* SnHfGe2O8 (Imm2, No. 44): HSE06 calculated VBM–CBM gap 3.48 eV
* Ru2Ge3 (P-4c2, No. 116): N12-SX calculated VBM–CBM gap 1.02 eV; vs observed: band gap = 0.34 eV (tetragonal (high-temperature), high-temperature phase, from resistivity, resistivity vs temperature)
* Cd4S3Te (Cm), -1.5% uniaxial strain along [100]: PBEsol cell volume per atom 26.7 Å³/atom
* zinc blende CdS: PET-OMat-S (machine-learned potential) cell volume per atom 26.1 Å³/atom; vs observed: volume = 24.81 Å³/atom (diffraction)
* defect chalcopyrite Al2CdTe4 (I-4, No. 82): PBEsol incompressibility 30 GPa
* AlSb (F-43m, No. 216), +2.25% [110]/[001] shear strain: optB88-vdW lowest zone-center optical phonon frequency (negative if imaginary) 303.7 1/cm
* K3Cs3BrCl2I3 (Cm, No. 8): PET-OMAD-S (machine-learned potential) incompressibility 12 GPa
* SnZn2AuBa (I4mm, No. 107): HSE06 lowest zone-center optical phonon frequency (negative if imaginary) 51.00 1/cm
* MnGa4 (Im-3m), +2% biaxial strain in the (001) plane, other dimensions held: LDA near-Fermi-level density of states (DOS, window half-width ≈ 0.4 eV) 0.522 states/eV per atom, highest spin moment of any atom 0.930 Bohr magnetons; vs observed: MnGa4 (Im-3m): ordered moment = 0.8 μB (for Mn, at 1.5 K, by neutron powder diffraction, on a polycrystal)
* Cd2SnTe3 (Ama2, No. 40): PET-OMat-S (machine-learned potential) enthalpy of formation -0.29 eV atom⁻¹
* AuY4La (P4/mmm, No. 123): HSE06 (remark: doubtful: it relaxed to a cell whose proportions differ from the given one's by over 8%) calculated VBM–CBM gap 0.00 eV
* ZnAl4As4S (R3m), +1.6% biaxial strain in the (0001) plane: r²SCAN cell volume per atom 22.8 Å³/atom
* GaNiRuSi (Pmmm, No. 47), fixed RuNiGaAl cell: r²SCAN mean distance to the closest neighbouring atom 2.537 Å, average distance from the Si site to its 8 nearest neighbors 2.541 Å
* Zn6CdS7 (R3m, No. 160): HSE06 unit-cell parameter a 3.876 Å, unit cell dimension c 66.82 Å, mass density 4.178 g/cm^3, mean distance to the closest neighbouring atom 2.358 Å, d_min(S–first shell) 2.341 Å, distance from S to its farthest first-shell neighbor 2.533 Å
* ZnAgAu2Zr2Mg2 (P-4m2, No. 115): HSEsol cell volume per atom 18.0 Å³/atom
* GaAlSrB2O7 (R3, No. 146), +3% (0001) biaxial strain, out-of-plane dimension fixed: MACE-MPA-0 (machine-learned potential) (remark: without LO-TO splitting) highest Γ-point phonon frequency 1178 1/cm